First-principles data

Calculations on HfZr2TiO8 (space group I-42m) (+2% biaxial strain in the (001) plane) with r2SCAN+D3(BJ) yield a calculated band-gap energy of 3.8 eV.
With DSH, we obtain for Pb2TiF8 (lead titanium fluoride) (space group No. 12) a calculated band-gap energy of 6.6 eV.
Calculations on intermetallic Ti2ZrZn (space group No. 99) with HSE06 yield a calculated band-gap energy of 0.0 eV.
Calculations on MgPb3O4 (magnesium lead oxide) (space group No. 215) with SCAN yield a calculated band-gap energy of 0.5 eV.
Calculations on intermetallic CoNi3 (space group No. 139) with HSE06 (remark: doubtful: the cell isn't fully relaxed) yield a calculated band-gap energy of 0.0 eV.
With HSE06, we obtain for SrZnOTe (space group No. 36) a calculated band-gap energy of 2.7 eV.
Calculations on SrTeO4 (space group R-3m) with HSE06 yield a calculated band-gap energy of 1.3 eV.
Calculations on TiMoPd (space group P4/nmm) with rMS-RPBEl yield a calculated band-gap energy of 0.0 eV.
Calculations on BaAuBSe3 (space group C2/m) (at 6 GPa) with r2SCAN yield a calculated band-gap energy of 0.7 eV.
Calculations on NaAlSe2 (sodium aluminum selenide) (space group No. 140) with HSE06 yield a calculated band-gap energy of 3.3 eV.
Calculations on B4Al2PSb5 (space group No. 156) with r2SCAN+SOC yield a calculated band-gap energy of 0.0 eV.
Calculations on LaRu2Ge2N (space group No. 69) with r2SCAN yield a calculated band-gap energy of 0.0 eV.
With HSE06, we obtain for Cs2PbClBr5 (space group No. 107) a calculated band-gap energy of 1.6 eV.
Calculations on Cs2Cd2OSe2 (space group No. 12) with r2SCAN+D3(BJ) yield a calculated band-gap energy of 2.1 eV.
With HSE06, we obtain for ScAl3N4 (space group Amm2) (-2.4% uniaxial strain along [010], other dimensions held) a calculated band-gap energy of 4.1 eV.
With r2SCANh, we obtain for Al8P4As3Sb (space group No. 156) ([11-20] axis strained uniaxially by -0.75%) a calculated band-gap energy of 1.0 eV.
Calculations on Ga2PAs (space group P3m1) (+1.12% shear strain between [11-20] and [1-100]) with vdW-DF-C09 yield a calculated band-gap energy of 0.8 eV. Measurements on unstrained Ga2PAs (alloy, F-43m) find a band gap of 2.0 eV (300 K).
With HSE06, we obtain for AgZn2BO4 (space group No. 121) a calculated band-gap energy of 2.1 eV.
Calculations on CsC2O2 (space group No. 12) with r2SCAN yield a calculated band-gap energy of 3.0 eV.
Calculations on ZrSSe (space group No. 156) (+3% biaxial strain parallel to (0001)) with r2SCAN+D3(BJ) yield a calculated band-gap energy of 1.1 eV. In experiments on unstrained ZrSSe (alloy, P-3m1), the band gap is 1.32 eV (optical absorption).
With DD-r2SCANH, we obtain for ordered Ga0.8Al0.2N (space group No. 160) a calculated band-gap energy of 3.9 eV. Measurements on Ga0.8Al0.2N (alloy, P63mc) find an optical gap of 3.88 eV (film, n-type, on sapphire, from transmission cut-off near 320 nm, nominal composition, optical transmission).
Calculations on TiAs (titanium arsenide) (space group No. 194) ([11-20] axis strained uniaxially by +3%) with HSE06 yield a calculated band-gap energy of 0.0 eV.
With HSE06, we obtain for intermetallic Sr2Cu (space group No. 139) a calculated band-gap energy of 0.0 eV.
With HSE06, we obtain for PuCl3 (plutonium chloride) (space group No. 176) (+3% biaxial strain parallel to (0001)) (remark: doubtful) a calculated band-gap energy of 0.0 eV.
With HSE06, we obtain for ZrSi2C3 (space group Imm2) a calculated band-gap energy of 1.1 eV.
With HSE06, we obtain for Hf3Zr3Rh4Cu2 (space group I4/mmm) a calculated band-gap energy of 0.0 eV.
Calculations on BaSrMo2O8 (barium strontium molybdenum oxide) (space group No. 6) (-0.8% biaxial strain parallel to (100)) with DSH yield a calculated band-gap energy of 7.6 eV. Experiment gives BaSrMo2O8 (alloy, I41/a) a band gap of 4.71 eV (nanostructure, UV-visible absorption).
Calculations on CdZn3SeTe3 (space group No. 38) with HSE06 yield a calculated band-gap energy of 1.2 eV.
With r2SCAN+rVV10, we obtain for GaS (gallium sulfide) (space group No. 166) (under +3.38% shear between [1-100] and [0001]) a calculated band-gap energy of 1.9 eV. As measured, GaS (3-layer polytype, R-3m) has a band gap of 2.55 eV (film, room-temperature photoluminescence).
With HSE06, we obtain for Cu2In (space group Cmcm) (+1.5% biaxial strain in the (001) plane, other dimensions held) a calculated band-gap energy of 0.0 eV.
With PBEsol, we obtain for LaHf2NbO8 (space group I-4) a calculated band-gap energy of 3.5 eV.
With r2SCANh, we obtain for K2MgCdP2 (space group P-4m2) (on the lattice of K2MgCdAs2) a calculated band-gap energy of 1.7 eV.